Calculated properties

Q: What does DFT (PBE) give for HgTi3 [Pm-3m]?
A: The density of states within about 0.2 eV of the Fermi level is 1.240 states/eV per atom.

Q: What does DFT (PBEsol) give for NiCu3 [C2/m] ((001) in-plane biaxial strain of +0.75%)?
A: The density of states within about 0.2 eV of the Fermi level is 0.518 states/eV per atom, the energy relative to the unstrained cell is 0.705 meV/atom and the mean in-plane stress, positive in tension is 1.527 GPa.

Task: estimate the rSCAN result for HfMoN2 [P-3m1] ((0001) in-plane biaxial strain of -4.5%).
Answer: density of states within about 0.2 eV of the Fermi level 0.207 states/eV per atom and mean Fermi velocity 4.159 10⁵ m/s

Q: What does DFT-LDA give for FeTaS2Te2 [P-6m2]?
A: The density of states within about 0.2 eV of the Fermi level is 0.999 states/eV per atom, the spin polarisation near the Fermi level is -8.79 % and the largest spin moment on one atom is 1.027 μB.

Task: estimate the revPBE result for Pd3Cu3Sn2 [R-3m].
Answer: density of states within about 0.2 eV of the Fermi level 0.308 states/eV per atom

Task: estimate the DFT (PBEsol) result for B1 ScSb.
Answer: density of states within about 0.2 eV of the Fermi level 0.186 states/eV per atom and mean Fermi velocity 6.530 10⁵ m/s

Task: estimate the DFT (PBE) result for InAuNiSn [P3m1].
Answer: density of states within about 0.2 eV of the Fermi level 0.500 states/eV per atom and mean Fermi velocity 7.643 10⁵ m/s

Task: estimate the AM05 result for Mn6InGaC2 [P4/mmm] ((001) in-plane biaxial strain of -3%).
Answer: density of states within about 0.2 eV of the Fermi level 0.719 states/eV per atom, spin polarisation near the Fermi level -41.21 % and largest spin moment on one atom 2.542 μB

Measurements on MnGe (P213) find an ordered moment of 1.81 μB (for Mn, in a model of a helix of constant moment, at 1.8 K, by neutron diffraction, on a powder).
Task: estimate the DFT (PBE) result for MnGe [P213].
Answer: density of states within about 0.2 eV of the Fermi level 0.395 states/eV per atom, spin polarisation near the Fermi level -33.40 % and largest spin moment on one atom 2.312 μB

Task: estimate the DFT-LDA result for rock-salt HfN.
Answer: density of states within about 0.2 eV of the Fermi level 0.291 states/eV per atom and mean Fermi velocity 11.31 10⁵ m/s

Q: What does DFT (PBE) give for Sr2AsNbO6 [P4/mmm]?
A: The density of states within about 0.2 eV of the Fermi level is 0.074 states/eV per atom.

Q: What does r²SCAN+rVV10 give for Ni2In3 [P-3m1] (+2% biaxial strain in the (0001) plane, other dimensions held)?
A: The density of states within about 0.2 eV of the Fermi level is 0.357 states/eV per atom.

Task: estimate the DFT (PBE) result for Ba2NbSnO6 [P4/mmm] (remark: doubtful).
Answer: density of states within about 0.2 eV of the Fermi level 0.242 states/eV per atom

Task: estimate the r2SCAN meta-GGA result for C15 HfZn2 [Fd-3m] (remark: doubtful: the average over energy may be far from the value at the Fermi level itself, and can even change the other way).
Answer: density of states within about 0.2 eV of the Fermi level 1.089 states/eV per atom

Q: What does PBE+SOC give for MnAu2Al [Fm-3m]?
A: The density of states within about 0.2 eV of the Fermi level is 0.389 states/eV per atom, the mean Fermi velocity is 7.214 10⁵ m/s and the largest spin moment on one atom is 3.723 μB.

Task: estimate the DFT (PBEsol) result for Li4AgCuBi2 [R3m].
Answer: density of states within about 0.2 eV of the Fermi level 0.063 states/eV per atom

Task: estimate the DFT (PBEsol) result for PdNiGeSi [Pmn21] ((001) in-plane biaxial strain of -0.8%).
Answer: density of states within about 0.2 eV of the Fermi level 0.265 states/eV per atom, energy relative to the unstrained cell 1.493 meV/atom and mean in-plane stress, positive in tension -1.965 GPa

Task: estimate the PW91 result for a sheet of MoSSe (constrained to the GeSSe lattice) (remark: doubtful).
Answer: density of states within about 0.2 eV of the Fermi level 0.454 states/eV per atom

Task: estimate the r²SCAN+D3(BJ) result for NbTiS4 [P-3m1] (constrained to the NbSnS4 lattice).
Answer: density of states within about 0.2 eV of the Fermi level 0.471 states/eV per atom

Task: estimate the SCAN result for PbNbCSn [P3m1].
Answer: density of states within about 0.2 eV of the Fermi level 0.617 states/eV per atom and mean Fermi velocity 4.304 10⁵ m/s

Task: estimate the SCAN result for Ag5InSnSb [Pmm2] ((001) in-plane biaxial strain of +1.5%).
Answer: density of states within about 0.2 eV of the Fermi level 0.257 states/eV per atom

Task: estimate the r2SCAN meta-GGA result for Pb2TiRuO6 [Pmm2] (ε_biax = +1.6% in the (001) plane, all other strains zero) (remark: doubtful: the k-mesh, or the interpolation on it, may be too coarse).
Answer: density of states within about 0.2 eV of the Fermi level 0.136 states/eV per atom and spin polarisation near the Fermi level -81.89 %

In the lab, CsCuCl3 (P6122) shows an ordered moment of 0.58 μB (for Cu, at 4.2 K, by neutron diffraction, on a single crystal).
Q: What does PBEsol+D3(BJ) give for high-temperature hexagonal CsCuCl3?
A: The density of states within about 0.2 eV of the Fermi level is 0.839 states/eV per atom, the spin polarisation near the Fermi level is -94.22 % and the largest spin moment on one atom is 0.532 μB.

Task: estimate the rSCAN result for MgSnCTe [R3m].
Answer: density of states within about 0.2 eV of the Fermi level 0.083 states/eV per atom